Computed values

- chalcopyrite CuInS2 [I-42d], +3% biaxial strain in the (001) plane: GGA-PBEsol (remark: without LO-TO splitting) ω$_{max}$(Γ) 306 cm^-1; vs observed: unstrained CuInS2 (I-42d): highest zone-centre phonon 328 cm⁻¹ (infrared spectroscopy)
- As$_{4}$S$_{3}$ [R$\bar{3}$m, rhombohedral], under an applied pressure of 1.5 GPa: r2SCAN+D3(BJ) (remark: without LO-TO splitting) ω$_{max}$(Γ) 341 cm^-1; vs observed: As4S3 (Pnma) at ambient pressure: highest zone-centre phonon 368 cm⁻¹ (Raman)
- Zr$_{2}$N$_{2}$O [I4/mmm, tetragonal]: MACE-MPA-0 (machine-learned potential) average volume per atom 18 Å3/atom
- BaIn$_{5}$ [P6/mmm, hexagonal]: PET-OMat-S (machine-learned potential) VRH shear modulus G 7.04 GPa, polycrystalline Young's modulus (Hill) 19.64 GPa, c$_{11}$ 51.88 GPa, c$_{12}$ 47.09 GPa, c$_{13}$ 11.97 GPa, c$_{33}$ 46.92 GPa
- Co2Ni3Ru3 [Immm]: SevenNet-0 (machine-learned potential) VRH shear modulus G 52.22 GPa, polycrystalline Young's modulus (Hill) 146.4 GPa, highest zone-center phonon frequency of the computed cell 237.0 cm^-1, ΔH$_{mix}$ relative to CoNi$_{3}$ (P4/mmm) and CoRu$_{3}$ (P4/mmm) 1.782 meV atom⁻¹, Poisson's ratio (Voigt–Reuss–Hill average) 0.402, polycrystalline longitudinal elastic wave velocity v$_{l}$ 5.540 km s⁻¹
- Mg$_{2}$Pd$_{3}$Zn [P4/mmm, tetragonal]: r2SCAN+SOC calculated bandgap 0.0 eV
- Li$_{2}$CdSnS$_{3}$Se [Cm, monoclinic]: optB86b-vdW (remark: doubtful: it includes the strain energy of another functional's geometry) formation energy -0.9 eV atom⁻¹
- BaSr$_{2}$Pb$_{3}$S$_{6}$ [C2/m, monoclinic]: GGA-PBEsol average volume per atom 27 Å3/atom
- ordered Sc$_{0.5}$In$_{0.5}$N [I4$_{1}$/amd, tetragonal]: MGGAC CBM effective mass 0.23 m0
- CuGaI$_{4}$ [I$\bar{4}$, tetragonal]: GGA-PBEsol theoretical density 5.001 g/cm³, average distance from each atom to its closest neighbor 2.573 Å, a 6.126 Å, c-axis lattice parameter 11.34 Å, ⟨d$_{NN}$⟩ (Ga site, 4-fold coordination) 2.579 Å; vs observed: a = 6.123, c = 11.497 Å (diffraction)
- Ta$_{3}$Cu [P4/mmm, tetragonal]: GGA-PBEsol average volume per atom 16 Å3/atom
- Ba2CaTe3 [P-3m1]: GGA-PBEsol calculated minimum direct band gap 1.917 eV
- MgGeP$_{2}$ [P$\bar{4}$m2, tetragonal], uniaxial [100] strain of -1.5%, laterally clamped: HSE06 hybrid DFT calculated bandgap 1.0 eV; vs observed: unstrained MgGeP2 (sphalerite, F-43m): band gap 2.0 eV
- Pb$_{2}$SnZnS$_{4}$ [Pm, monoclinic]: TASK directional harmonic mean hole mass ⟨1/m$_{h}$*⟩⁻¹ 0.720 m0
- KMgTeI [P3m1, trigonal]: DFT-LDA calculated minimum direct band gap 2.233 eV
- Hf$_{2}$Zr$_{2}$CN$_{3}$ [P4mm, tetragonal]: PET-OMat-S (machine-learned potential) VRH shear modulus G 152.0 GPa, polycrystalline Young's modulus (Hill) 374.9 GPa, c$_{11}$ 431.8 GPa, c$_{12}$ 173.0 GPa, c$_{13}$ 101.9 GPa, c$_{33}$ 489.7 GPa
- HfTaPd$_{10}$ [C2/m, monoclinic]: PBEsol+SOC calculated bandgap 0.0 eV
- TiSn$_{3}$S$_{3}$Se$_{5}$ [P3m1, trigonal], [1$\bar{1}$00] axis strained uniaxially by +0.8%: HSE06+D3(BJ) (remark: doubtful: the cells may differ in a second way, such as a distortion that only some of them made, so their differences needn't come from the stated change) calculated bandgap 1.0 eV
- ordered Zr$_{0.25}$Ti$_{1.75}$N [Imm2, orthorhombic]: GGA-PBEsol average volume per atom 13 Å3/atom
- ordered In$_{0.5}$Al$_{0.5}$Zr$_{3}$ [P4/mmm, tetragonal]: DFT-LDA formation energy -0.3 eV atom⁻¹
- Li$_{2}$ZnSnSe$_{2}$Te$_{2}$ [C2, monoclinic]: B3PW91 calculated bandgap 2.0 eV
- GaAl$_{3}$Sb$_{3}$As [Pmm2, orthorhombic], (100) in-plane biaxial strain of +1.5%: BEEF-vdW (remark: without LO-TO splitting) ω$_{max}$(Γ) 323 cm^-1
- Cd4Zn2SeS3Te2 [C2]: r2SCAN meta-GGA formation energy -0.7 eV atom⁻¹
- Cd$_{2}$MnI$_{2}$Cl$_{4}$ [C2/m, monoclinic]: rVV10 magnetic moment 0.6 μB/atom